DFT results

InCrBr3 in P21/c, -1.5% biaxial strain in the (001) plane by rev-vdW-DF2 => atomic volume 27.9 Å^3/atom
CdZnIn4O8 in F-43m by DFT-LDA => calculated band gap 1.04 eV
HfNi2Si2 in I4/mmm by DFT-LDA (remark: doubtful: it includes the strain energy of another functional's geometry) => formation enthalpy -0.82 eV atom⁻¹
ordered W0.25Mo0.75S2 in Pmm2, biaxial ε∥ = -1.5%, (010) plane by PBE+D3(BJ) => energy relative to the unstrained structure 7.567 meV/atom, mean in-plane stress (negative in compression) -4.569 GPa
AlY3N4 in Cmmm, Immm configuration, 42% heteroatomic pairs by WC => relative energy E_rel (reference: Cmmm ordering) 0.000 meV/atom
MoTiSSe3 in P3m1 by PBE+D3(BJ) => DOS within ~0.2 eV of EF 0.206 states/eV per atom
Ni2Ca2SiO7 in P-42_1m by PBE+U => unit-cell edge length a 7.781 Å, lattice parameter c 5.170 Å
SnZnO2 in Imma by PBE+D3(BJ) => formation enthalpy -1.18 eV atom⁻¹
ordered Zr0.5Ti0.5Ge in Amm2 by AM05 => DOS within ~0.2 eV of EF 0.469 states/eV per atom
Sn2CdMgO4 in Pm by MACE-MPA-0 (machine-learned potential) => atomic volume 17.0 Å^3/atom
fluorite-type CoSi2 in Fm-3m by DFT (PBEsol) => bulk modulus B 194 GPa [lab value: CoSi2 (Fm-3m): bulk modulus 158 GPa (298 K, 660 A film on Si(100), from fitted C11 and C12, Brillouin scattering)]
Ga3AlN4 in P3m1, +1.6% uniaxial strain along [0001] by DFT (PBEsol) => electron effective mass 0.20 m₀
InAgCoCe2 in Pmc2_1, biaxial ε∥ = -1%, (100) plane by MACE-MPA-0 (machine-learned potential) => atomic volume 22.7 Å^3/atom
ordered Ga0.5Al0.5P in R3m by DFT (r2SCAN) => atomic volume 20.6 Å^3/atom
ordered Hf0.75Zr0.25O2 in C2/m, biaxial ε∥ = -1%, (001) plane by DFT-LDA => unit-cell edge length a 9.482 Å, b 6.319 Å, lattice parameter c 4.852 Å, calculated density 8.622 g/cc, avg. NN distance rNN 2.061 Å, shortest O–neighbor distance in the first coordination shell 2.059 Å
PbBi2La in P4/mmm by r²SCAN+rVV10 => bulk modulus B 55 GPa
TiOCl in Pmmn, +1.5% biaxial strain in the (001) plane by rVV10 => atomic volume 16.6 Å^3/atom [lab value: unstrained TiOCl (Pmmn): volume 17.06 Å³/atom (diffraction)]
NiBrI in R3m, biaxial ε∥ = +3%, (0001) plane by PBE+D3(BJ) => magnetic moment per atom 0.00 μB/atom
VTi2WO8 in Pmmm, -1.5% strain applied along the [100] axis by WC => magnetic moment per atom 0.15 μB/atom
Hf5SiN8 in I-4, 2 GPa by DFT (PBE) => volume strain εV -1.625 %
WBa3S6 in Fm-3m by DFT (PBE) (remark: doubtful: the gap is so narrow that the bands may be crossed or inverted) => calculated band gap 0.08 eV
Ni2Co3Si10 in C2/m, +1% strain applied along the [001] axis by DFT (PBEsol) => DOS within ~0.4 eV of EF 0.216 states/eV per atom, energy relative to the unstrained structure 1.114 meV/atom, uniaxial stress σ (positive in tension) 2.833 GPa
TaZrN2 in P-6m2 by WC => atomic volume 13.0 Å^3/atom
Pt2Co3Fe5 in P4/mmm by PET-OMat-S (machine-learned potential) => atomic volume 12.5 Å^3/atom
C15 V2Hf in Fd-3m, biaxial ε∥ = +2%, (001) plane by AM05 => DOS within ~0.2 eV of EF 2.079 states/eV per atom
Y2LuLaO6 in Pm, -1% strain applied along the [010] axis by DFT (r2SCAN) => unit-cell edge length a 5.878 Å, b 3.635 Å, lattice parameter c 6.584 Å, calculated density 6.939 g/cc, avg. NN distance rNN 2.266 Å, shortest O–neighbor distance in the first coordination shell 2.167 Å
ScLa3O4Cl4 in I4mm by MACE-MPA-0 (machine-learned potential) => formation enthalpy -3.23 eV atom⁻¹
Cd2HgS3 in P6_3mc by DFT (PBE) => calculated direct band gap 0.374 eV
ZnHgCdS3 in P3m1 by GW (G₀W₀@PBE) => calculated direct band gap 1.048 eV
MoW3S2Se6, sheet, -3% biaxial strain in its plane by PW91 (remark: doubtful) => E_vac − E_CBM 3.54 eV
CoGa2O4 in Fd-3m, +2% uniaxial strain along [110], other dimensions held by DFT (PBE) => electron effective mass 0.32 m₀
InMo3Te3 in P6_3/m, +2% strain along [11-20], no Poisson relaxation by PET-OMAD-S (machine-learned potential) => minimum optical phonon frequency ω_min at the Γ point (imaginary modes negative) 31.76 1/cm